The (110) surface of HfZrO4 (space group I41/a) (7.1 Å film) was studied in GGA-PBEsol, where its ionization potential equals 5.84 eV.
LiNbS3 (space group R-3) was studied in GGA-PBEsol, where its elastic Debye temperature equals 329.4 K.
Within LDA (VWN), the (111) surface of diamond cubic Si (space group Fd-3m) (12.6 Å film, hydrogen-capped) is found to have a calculated band gap of 0.88 eV. Experimentally, bulk Si (adamantine, Fd-3m) has a band gap of 1.12 eV (300 K).
A substitutional Bi impurity at the Sn site (BiSn) in a sheet of stannic selenide (x_Bi = 8.33%) was studied in HSE03, where its ionization potential equals 6.33 eV.
A sheet of ZnCoBr4 was studied in DFT-LDA, where its magnetic moment equals 0.50 μB/atom.
A substitutional N impurity at the C site (NC) in rock-salt tantalum(IV) carbide (space group Fm-3m) (site fraction 1/16) was studied in SevenNet-l3i5 (machine-learned potential), where its substitution energy equals -0.78 eV.
Within MACE-MPA-0+D3(BJ) (machine-learned potential), the (010) surface of In2GaP2As (space group Imm2) (6.1 Å film) is found to have a surface energy of 0.85 J/m2.
Within HSE06@PBE, the (10-10) surface of wurtzite zinc telluride (space group P6_3mc) (film 14.8 angstroms in thickness) is found to have an electron affinity of 3.12 eV. Experimentally, ZnTe (F-43m) has an electron affinity of 3.5 eV (approximate value).
The (11-20) surface of TaGe2Sb (space group R3m) (film 5.5 angstroms in thickness) was studied in PW91 (remark: doubtful: it includes the strain energy of another functional's geometry), where its surface energy equals 0.62 J/m2.
The (100) surface of Ni2InSb (space group Pmn2_1) (film 5.7 angstroms in thickness) was studied in DFT-LDA, where its density of states within about 0.2 eV of the Fermi level equals 0.689 states/eV per atom.
SrAl2Si2 (space group P-3m1) was studied in GGA-PBEsol, where its lattice constant a equals 4.178 Å, its lattice constant c equals 7.329 Å, its density equals 2.965 g/cm³, its mean distance to the nearest neighbour equals 2.644 Å and its shortest distance between two atoms equals 2.521 Å. Measurements on it find a = 4.19, c = 7.429 Å (trigonal CaAl2Si2-type, powder XRD).
MnFe2Co (space group Cmmm) was studied in PET-OMat-S (machine-learned potential) (remark: without LO-TO splitting), where its highest zone-center phonon equals 295 cm-1.
A sheet of HfZrS4 (space group C2/m) (1 layer) was studied in HSE06@PBE, where its electron affinity equals 4.74 eV.
Within DFT-LDA, the (111) surface of yttrium hexaboride (space group Pm-3m) (film 9.3 angstroms in thickness) is found to have a surface energy of 1.67 J/m2.
The (001) surface of ZrGeO4 (space group I41/a) (7.9 Å film) was studied in vdW-DF-cx, where its electron affinity equals 3.51 eV.
AlBNAs (space group Cm) was studied in GGA-PBEsol, where its density of states within about 0.2 eV of the Fermi level equals 0.209 states/eV per atom and its mean Fermi velocity equals 8.983 10⁵ m/s.
A (101)-oriented slab of copper monoxide (thickness of about 8 Å, with substitution of the outermost O by Se) was studied in r2SCAN meta-GGA, where its density of states within about 0.2 eV of the Fermi level equals 0.327 states/eV per atom, its spin polarisation near the Fermi level equals -0.82 % and its largest spin moment on one atom equals 0.520 μB.
Within WC, ScIn3O6 (space group R3) is found to have a formation energy of -2.11 eV/atom.
Within PBE+D3, Ga2AsN (space group P-4m2) is found to have a volume of 17.0 Å³/atom.
The (110) surface of zinc-blende gallium monophosphide (space group F-43m) (film 7.7 angstroms in thickness) was studied in revPBE, where its electron affinity equals 3.94 eV. Experimentally, the (110) surface of GaP (F-43m) has an electron affinity of 3.74 eV ((110) face, photoemission ionisation energy less the band gap).
Within r2SCAN+D3(BJ), tungsten(VI) sulfide (space group P4/ncc) is found to have a lattice constant a of 5.799 Å, a lattice constant c of 11.38 Å, a density of 4.860 g/cm³, a mean distance to the nearest neighbour of 2.187 Å and a mean spacing of the layers of 5.691 Å.
Within GGA-PBE, the (001) surface of B27-titanium monoboride (film 4.5 angstroms in thickness) (remark: doubtful: it includes the strain energy of another functional's geometry) is found to have a surface energy of 3.05 J/m2.
Within PET-OMat-S (machine-learned potential), the (110) surface of RuCo3Ni2 (space group Pmmm) (film 4.1 angstroms in thickness) is found to have a surface energy of 2.02 J/m2.
A sheet of InGaSe2 (space group P63mc) (3 layers) was studied in PBE+D3(BJ), where its mean distance to the nearest neighbour equals 2.572 Å, its height between the outermost atoms equals 21.54 Å and its mean spacing of the layers equals 8.204 Å.